First-principles data

Crystal, Symmetry, Case, measured, Theory, Bulk elastic modulus [GPa]
Ru4CoCu3Al8, Amm2, -, -, PET-OMat-S (machine-learned potential), 156
BaZrO3, R-3, cell parameters taken from SrZrO3, -, HSE06, 135
Ag5Ga2, P-1, -, -, PET-OMat-S (machine-learned potential), 77
In2Ga5As5Sb2, R3m, -, -, SevenNet-0 (machine-learned potential), 47
BaBi4O6Br2, I4/mmm, -, -, rVV10, 46
AgAlGeSe4, I-4, -, -, PBEsol, 37
L12 UIn3, -, -, -, PBEsol, 79
InMgTiCl6, P312, -, -, PBEsol, 21
AgCdCO3H, P-6m2, -, -, PBEsol, 82
LiHfPd2, Fm-3m, -, -, r2SCAN, 128
BaIrSiO6, P312, -, -, SevenNet-l3i5 (machine-learned potential), 102
LiNbO3-type MgTiO3, R3c, -, "MgTiO3 (R-3): bulk modulus = 161 GPa (single crystal, high-pressure single-crystal X-ray diffraction)", rigid-ion Morse (force field), 195